Simulation summary

Ag2Ga2Te3S [C2] was studied in r2SCAN and r2SCAN+rVV10, where its refractive index for light polarized at θ = 67° from z and φ = 180° from x equals 2.981, its n (E ∥ b) equals 3.003 and its refractive index for light polarized at θ = 23° from z and φ = 0° from x equals 3.012.

Within r2SCAN and r2SCAN+rVV10, C3H5NO2SZn [P212121, #19] is found to have a refractive index for light polarized along the a axis of 1.785, a n (E ∥ b) of 1.765 and a refractive index for light polarized along the c axis of 1.809.

Ba5In4Te4S7 [Imm2, #44] was studied in r2SCAN meta-GGA, where its refractive index for light polarized along the a axis equals 2.547, its n (E ∥ b) equals 2.384 and its refractive index for light polarized along the c axis equals 2.342.

SrCaMgP2 (strontium calcium magnesium phosphide) [Cmc21, #36] was studied in r2SCAN meta-GGA, where its refractive index for light polarized along the a axis equals 2.671, its n (E ∥ b) equals 2.650 and its refractive index for light polarized along the c axis equals 2.665.

Within r2SCAN meta-GGA, kesterite Cu2ZnGeS4 [I-4] is found to have an ordinary refractive index of 2.868 and a refractive index for light polarized along the c axis of 2.859. Measurements on it find a refractive index of 2.65 (at 886 nm, variable-angle spectroscopic ellipsometry).

Within r2SCAN meta-GGA, SrAlSiN3 [P21] is found to have a refractive index for light polarized at θ = 31° from z and φ = 0° from x of 2.100, a n (E ∥ b) of 2.134 and a refractive index for light polarized at θ = 59° from z and φ = 180° from x of 2.169.

Within r2SCAN meta-GGA, PtF4 (platinum fluoride) [Fdd2, #43] is found to have a refractive index for light polarized along the a axis of 1.984, a n (E ∥ b) of 1.984 and a refractive index for light polarized along the c axis of 1.723.

Within r2SCAN meta-GGA, 10H-ZnS [P63mc, #186] is found to have an ordinary refractive index of 2.328 and a refractive index for light polarized along the c axis of 2.331. As measured, ZnS (wurtzite, P63mc) has a refractive index of 2.25 (at 5000 nm, in the basal plane). As measured, ZnS (α, P63mc) has a refractive index of 2.288 (at 1400 nm, along c, 298 K).

Within r2SCAN and r2SCAN+rVV10, KSnAs (potassium tin arsenide) [P63mc, #186] is found to have an ordinary refractive index of 3.164 and a refractive index for light polarized along the c axis of 2.493.

Within r2SCAN meta-GGA, Ag2BeGeS4 [I-4, #82] is found to have an ordinary refractive index of 2.566 and a refractive index for light polarized along the c axis of 2.491.

Within r2SCAN meta-GGA, Ba2ZnHfS5 (barium zinc hafnium sulfide) [Cmc21, #36] is found to have a refractive index for light polarized along the a axis of 2.505, a n (E ∥ b) of 2.379 and a refractive index for light polarized along the c axis of 2.275.

Cs2S2O6 [P63mc, #186] was studied in r2SCAN meta-GGA, where its ordinary refractive index equals 1.522 and its refractive index for light polarized along the c axis equals 1.539. Measurements on it find a refractive index of 1.523 (at 589 nm, in the basal plane) and a refractive index of 1.5438 (at 589 nm, along c).

Within r2SCAN meta-GGA, Ca(AsF6)2 [I-42d, #122] is found to have an ordinary refractive index of 1.343 and a refractive index for light polarized along the c axis of 1.362.

Within r2SCAN meta-GGA, YBi3V4O16 (yttrium bismuth vanadium oxide) [C222, #21] is found to have a refractive index for light polarized along the a axis of 2.423, a n (E ∥ b) of 2.133 and a refractive index for light polarized along the c axis of 2.131.

TeO2 [C2, #5] was studied in r2SCAN meta-GGA, where its n (E ∥ b) equals 1.939, its refractive index for light polarized at θ = 55° from z and φ = 180° from x equals 2.091 and its refractive index for light polarized at θ = 35° from z and φ = 0° from x equals 2.312. In experiments on TeO2 (P41212), the refractive index is 2.208 (at 1000 nm, in the basal plane).

Within r2SCAN meta-GGA, ZnIn2SnP4 (zinc indium tin phosphide) [I-42m, #121] is found to have an ordinary refractive index of 3.185 and a refractive index for light polarized along the c axis of 3.182.